Calculated properties

YGe in No. 11; HSE12; calculated bandgap: 0.00 eV [measured: YGe (Cmcm): band gap 0 eV (metallic, no gap)]
hexagonal MnCoGe in No. 194, +3% uniaxial strain along [11-20]; HSE03 (remark: without LO-TO splitting); top zone-centre optical mode: 269 cm-1
Hf2HgI2Br2 in No. 12; r2SCAN (remark: doubtful); average electron effective mass: 0.59 m₀
Ba2In2O5 in No. 121; r2SCAN+D3(BJ); volume: 17.2 A^3/atom [measured: Ba2In2O5 (Ima2): volume 16.97 Å³/atom (diffraction)]
ordered Mg0.25Zn0.5Cd0.25S0.75Se0.25 in No. 8; PBEsol; volume: 22.1 A^3/atom
ordered Mg0.2Cd0.8S0.4Se0.6 in No. 160; PBEsol; volume: 26.3 A^3/atom
Ga2B2N2SbAs in No. 8; HISS; calculated bandgap: 0.00 eV
Au5Sn2 in P4/mmm; PBEsol; volume: 19.9 A^3/atom
ordered WS0.5Se1.5 in No. 164; LDA; E_f: -0.45 eV per atom
Ag2In in Cmcm; SevenNet-0 (machine-learned potential); lowest optical-branch frequency at the BZ center (negative for an imaginary mode): 44.29 cm-1
rock-salt SrO in Fm-3m, +0.75% uniaxial strain along [001]; r2SCAN; volume: 17.3 A^3/atom [measured: unstrained SrO (Fm-3m): volume 14.99 Å³/atom (diffraction)]
MgTiPdIn in No. 216, on the lattice of MgScPdIn; PBEsol; average DOS within approximately ±0.2 eV of the Fermi level: 0.603 states/eV per atom; average v_F: 3.533 10⁵ m/s; orientationally averaged unscreened plasma frequency: 3.786 eV; directionally averaged resistivity–mean free path product: 14.54 10⁻¹⁶ Ω m²
BaAl2C2 in No. 164; r2SCAN+D3(BJ); calculated bandgap: 0.00 eV
TaRuNi4 in No. 216; r2SCAN; magnetic moment per atom: 0.30 μB per atom
MgZrIrIn in F-43m; PET-MAD-S 1.6 (machine-learned potential); E_f: -0.48 eV per atom
LaCo2Ga2B in No. 123; PBEsol; magnetic moment per atom: 0.23 μB per atom
Ca2Mn3As2O2 in No. 119; PBEsol+U+SOC; magnetic moment per atom: 0.53 μB per atom
Ag2AuGaF6 in No. 12; PBEsol; E_f: -1.53 eV per atom
ordered Al1.5Ga0.5YN3 in No. 187; PBEsol; bulk modulus: 160 GPa
Ti2NiAl8 in No. 123, on the lattice of Zr2NiAl8; r2SCAN; mean NN distance: 2.669 Å; ⟨d_NN⟩ (Ti site, 12-fold coordination): 2.880 Å
tetragonal ZrO2, +2% biaxial strain in the (100) plane, other dimensions held; evGW0@PBEsol; calculated bandgap: 5.90 eV [measured: unstrained ZrO2 (tetragonal, P42/nmc): band gap 5.8 eV]
TiOsP in No. 189; HSEsol; calculated bandgap: 0.00 eV [measured: band gap 0 eV (C22 (Fe2P type), a metal, no gap)]
Ti2Pt2Cu2InAl in P-4m2; MACE-MPA-0 (machine-learned potential); bulk modulus: 154 GPa
CsKPdSi2 in P-6m2; PBEsol; volume: 39.7 A^3/atom